DFT results

We ran PBE+D3(BJ) on tetragonal arsenic pentafluoride (space group I4/m, no. 87) and found that its volume is 14.3 Å³ per atom. As measured, AsF5 (P63/mmc) has a volume of 15.42 Å³/atom (diffraction). We ran MACE-MPA-0 (machine-learned potential) on monoclinic In3Ga2AlAs6 (space group Cm, no. 8) and found that its volume is 26.6 Å³ per atom. We ran LAK on fcc niobium and found that its volume is 20.0 Å³ per atom. Experimentally, Nb (Im-3m) has a volume of 18.56 Å³/atom (diffraction). We ran r2SCAN on tetragonal Ti2CoAl3 (space group P4mm, no. 99) (at 2.5 gigapascals) and found that its volume is 14.3 Å³ per atom. We ran SevenNet-l3i5 (machine-learned potential) on tetragonal cesium silver indium bromide (space group P4/mmm, no. 123) and found that its volume is 36.1 Å³ per atom. We ran MACE-MPA-0 (machine-learned potential) on tetragonal TaNiAl2 (space group I4/mmm, no. 139) (at 4.5 gigapascals) and found that its volume is 14.6 Å³ per atom. We ran MACE-MPA-0 (machine-learned potential) on tetragonal Mn2Fe2Co10NiPd (space group I4/mmm, no. 139) (biaxial ε∥ = +2%, (001) plane) and found that its volume is 11.7 Å³ per atom. When Sb (space group I41/amd) is calculated with revTPSS, the volume is 28.2 Å³ per atom. When Sb (R-3m) is measured, the volume is 29.96 Å³/atom (4 K, diffraction). When orthorhombic Pb2AlNbO6 (space group Pmm2, no. 25) is calculated with MACE-MPA-0 (machine-learned potential), the volume is 13.0 Å³ per atom. When hexagonal SnZnTe2 (space group P-6m2, no. 187) is calculated with LDA, the volume is 35.7 Å³ per atom. We ran PBEsol on hexagonal indium (space group P63/mmc, no. 194) and found that its volume is 25.5 Å³ per atom. As measured, In (I4/mmm) has a volume of 26.02 Å³/atom (diffraction). When tetragonal ordered Sc0.5In0.5N (space group P4/mmm, no. 123) (at 1.5 gigapascals) is calculated with PBEsol, the volume is 11.8 Å³ per atom. When monoclinic TaNb3As2P2 (space group Cm, no. 8) (-0.8% strain applied along the [010] axis) is calculated with PBE, the volume is 16.8 Å³ per atom. We ran PBEsol on tetragonal Li6O2ClBr (space group P4/mmm, no. 123) and found that its volume is 11.8 Å³ per atom. When cubic La3Zn (space group Pm-3m, no. 221) is calculated with optB88-vdW, the volume is 31.6 Å³ per atom. When orthorhombic WRuIr2O8 (space group Pmmm, no. 47) (biaxial ε∥ = -4.5%, (001) plane) is calculated with PBE, the volume is 10.4 Å³ per atom.